Simulation summary

We ran rigid-ion Morse (force field) on rhombohedral MgNiTi₂O₆ [R3] (biaxially strained by +1% in the (0001) plane) and found that its atomic volume is 11 A^3/atom.

We ran DFT (PBEsol) on trigonal AuSbSe₂ [P3m1] and found that its atomic volume is 28 A^3/atom.

Experimentally, unstrained SiO2 (P3221) has a volume of 12.56 Å³/atom (diffraction). When alpha-quartz SiO₂ [P3₁21] (biaxially strained by -2% in the (0001) plane) is calculated with Vashishta (force field), the atomic volume is 12 A^3/atom.

In experiments on unstrained SiC (8-layer polytype, P63mc), the volume is 10.34 Å³/atom (diffraction). We ran Tersoff (force field) on 8H-SiC [P6₃mc] (biaxially strained by +0.75% in the (0001) plane) and found that its atomic volume is 10 A^3/atom.

As measured, K2CaC2O6 (R-3m) has a volume of 13.80 Å³/atom (diffraction). We ran DFT-LDA on K2CaC2O6 [R-3m] and found that its atomic volume is 13 A^3/atom.

We ran MACE-MPA-0 (machine-learned potential) on trigonal MnNbP₂ [P3̄m1] (at p = 4.5 GPa) and found that its atomic volume is 14 A^3/atom.

When cubic Au₄PbBi [F4̄3m] (biaxially strained by +0.8% in the (001) plane) is calculated with MACE-MPA-0 (machine-learned potential), the atomic volume is 23 A^3/atom.

When cubic NbAg₃ [Pm3̄m] is calculated with MACE-MPA-0 (machine-learned potential), the atomic volume is 19 A^3/atom.